## Ti5Cu6Al in Immm, (010) in-plane biaxial strain of +0.8%
DFT (PBEsol) results
V/N: 13.8 A^3/atom

## Ag5Si in P-62m
hybrid DFT (HSE06) results
electronic density of states near the Fermi level (within about 0.2 eV): 0.284 states/eV per atom

## Mo2Al2C in P63/mmc
DFT (r2SCAN) results
ΔEf: -0.16 eV per atom

## Ba2CoOsO6 in Fm-3m
DFT (r2SCAN) results
remark: doubtful: it includes the strain energy of another functional's geometry
ΔEf: -2.04 eV per atom

## TiNb2NiSi4 in Pm, using the TiW2NiSi4 cell parameters
hybrid DFT (HSE06) results
calculated band gap: 0.00 eV

## Ca2HfBiO6 in R3, uniaxially strained by +3% along [1-100]
MS0 results
electronic density of states near the Fermi level (within about 0.2 eV): 0.360 states/eV per atom

## In2Ga3N5 in R3m
DFT (r2SCAN) results
lattice constant a: 3.322 Å
unit-cell parameter c: 41.07 Å
mass per unit volume: 6.460 g/cm^3
mean nearest-neighbour (NN) spacing: 1.995 Å
minimum first-shell distance around In: 2.099 Å
first-shell In bond distance (max.): 2.175 Å

## CoPtPd2 in I-4m2
MACE-MPA-0 (machine-learned potential) results
elastic stiffness constant C44: 101.2 GPa
Voigt-Reuss-Hill Poisson ratio ν_VRH: 0.334
speed of sound (longitudinal, polycrystalline): 4.611 km s⁻¹
polycrystalline transverse sound velocity: 2.302 km s⁻¹
elastic Debye temperature θD: 314.9 K

## Sc3RuIr2Ga3 in P-62m
DFT (r2SCAN) results
remark: doubtful
electronic density of states near the Fermi level (within about 0.2 eV): 0.743 states/eV per atom

## SrAg2Pb2 in P4/nmm
PET-MAD-S 1.6 (machine-learned potential) results
V/N: 27.7 A^3/atom

## RbScS2 in P63/mmc, using the CsScS2 cell parameters
DFT (LDA) results
calculated band gap: 1.49 eV

## LaSn in Cmcm
DFT (r2SCAN) results
V/N: 32.3 A^3/atom

## C28H12F4N4O2S2 in P-1, pressure: 4 GPa
HSEsol results
calculated lowest direct band-gap energy E_dir: 0.803 eV

## wurtzite indium monophosphide, strained +2.25% in shear between [0001] and [1-100]
OFR2 results
strain energy Es: 1.031 meV per atom
shearing stress: 0.591 GPa

## MoCo4Al5 in P4/mmm, (001) in-plane biaxial strain of -1.2%
hybrid DFT (HSE06) results
calculated band gap: 0.00 eV

## CrRhAs in P-62m, spins up-up-down
DFT (PBEsol) results
calculated band gap: 0.00 eV
measured: CrRhAs (P-62m): band gap 0 eV (a metal, no gap)

## Mn2Pd3Al in P4mm, spins alternating (110) planes
MS-PBEl results
electronic density of states near the Fermi level (within about 0.4 eV): 0.521 states/eV per atom
max. atomic spin moment ms: 4.080 μ_B

## Ga4TaNb3O16 in C2, uniaxially strained by -3.6% along [001]
DFT (r2SCAN) results
electron effective mass: 1.26 mₑ

## Mo2Ni7 in C2/m
LAK results
remark: doubtful: it includes the strain energy of another functional's geometry
ΔEf: 0.14 eV per atom

## Lu4AsSb2Bi in P2/m
DFT (r2SCAN) results
electronic density of states near the Fermi level (within about 0.2 eV): 0.112 states/eV per atom

## ordered Hf0.5Zr0.5Ni2 in P-3m1
DFT (r2SCAN) results
V/N: 13.6 A^3/atom

## Cu3Au-type VIr3, pressure: 2 GPa
DFT (LDA) results
electronic density of states near the Fermi level (within about 0.2 eV): 0.550 states/eV per atom
average vF: 4.820 10⁵ m/s
shear modulus (VRH average): 252.2 GPa
modulus of elasticity (Hill average): 620.2 GPa
elastic stiffness constant C11: 636.1 GPa
elastic stiffness constant C12: 255.1 GPa

## WMoCo in Imm2
vdW-DF-cx results
calculated band gap: 0.00 eV

## AuCuZn4 in C2/m
hybrid DFT (HSE06) results
calculated band gap: 0.00 eV

## TiPtCo2Si4 in Pm
LAK results
remark: doubtful: it includes the strain energy of another functional's geometry
ΔEf: -0.27 eV per atom

## CoPt6Sn in P4/mmm, (001) in-plane biaxial strain of +1%
N12 results
electronic density of states near the Fermi level (within about 0.2 eV): 1.143 states/eV per atom
near-EF spin polarization: -31.97 %
max. atomic spin moment ms: 2.001 μ_B
strain energy Es: 2.224 meV per atom
average in-plane stress (σxx + σyy)/2 (tensile > 0): 1.994 GPa

## beta-MoGe2 in I4/mmm, -2.4% biaxial strain in the (100) plane
DFT (r2SCAN) results
V/N: 14.5 A^3/atom
measured: unstrained MoGe2 (Pnma): volume 15.65 Å³/atom (diffraction)

## Ti3Ag3Au in Cmcm, Cmcm atomic arrangement with 44% mixed pairs
DFT (PBEsol) results
V/N: 16.4 A^3/atom

## Ag2CuPS4 in Aem2
MACE-MPA-0 (machine-learned potential) results
compression modulus: 56 GPa

## Hf3Pt in Pm-3n
DFT (r2SCAN) results
ΔEf: -0.58 eV per atom

## KHgPS4 in I-4
DFT (r2SCAN) results
electron effective mass: 0.77 mₑ

## SrAlGe in P-6m2
DFT (PBEsol) results
calculated band gap: 0.00 eV
measured: band gap 0 eV (a metal, no gap)